Simulation summary

Calculations on CsInVCl<sub>6</sub> (space group P312) (AFM ↑↓↑↓) with DFT-PBEsol yield a calculated E<sub>gap</sub> of 0.52 eV.
With DFT (LDA), we obtain for C<sub>2</sub>H<sub>9</sub>N<sub>11</sub>O<sub>8</sub> (space group C2/c) (remark: doubtful) an electron effective mass of 5.38 m0.
Experiment gives TaS2 (Fmm2) a volume of 35.06 Å³/atom (diffraction). With rVV10, we obtain for 1T-TaS2 (space group P-3m1) a mean atomic volume of 20.0 A^3/atom.
Calculations on Pb2TaO4 (space group I4/mmm) with SCAN+rVV10 yield an average DOS within approximately ±0.2 eV of the Fermi level of 0.386 states/eV per atom.
With GFN1-xTB (tight binding), we obtain for ordered Ga<sub>0.4</sub>Al<sub>0.6</sub>P (space group Cm) (ε_[100] = +1.5%, uniaxial) a mean atomic volume of 22.0 A^3/atom.
With DFT-PBEsol, we obtain for BaLaMn<sub>2</sub>S<sub>5</sub> (space group P4/mmm) (at 2 GPa) a magnetization M of 0.90 Bohr magnetons per atom.
With MACE-MPA-0 (machine-learned potential), we obtain for Ag<sub>3</sub>Cd<sub>2</sub>AsO<sub>6</sub> (space group C2/m) a lowest ω<sub>opt</sub>(Γ) (< 0 if imaginary) of 36.36 cm⁻¹.
With DFT-PBEsol, we obtain for AgSc<sub>3</sub>As<sub>2</sub>Te<sub>2</sub> (space group P-4m2) a hole effective mass (harmonic mean over directions) of 1.168 m0.
With optB86b-vdW, we obtain for KLiZnO2 (space group C2/m) a calculated minimum direct energy gap of 2.359 eV.
Calculations on C<sub>4</sub>H<sub>5</sub>BrN<sub>2</sub>O (space group P-1) (at 2 GPa) with optB88-vdW (remark: doubtful) yield an electron effective mass of 2.69 m0.
With PET-OMat-S (machine-learned potential), we obtain for UPd2Sn3 (space group P6/mmm) (remark: not the ground state; without LO-TO splitting) a top zone-centre optical mode of 228 cm⁻¹.
With HISS, we obtain for Co<sub>2</sub>AlCu (space group P4mm) an average DOS within approximately ±0.2 eV of the Fermi level of 0.329 states/eV per atom, a spin polarization P close to the Fermi level of -36.52 % and a max. atomic spin moment m<sub>s</sub> of 2.115 Bohr magnetons.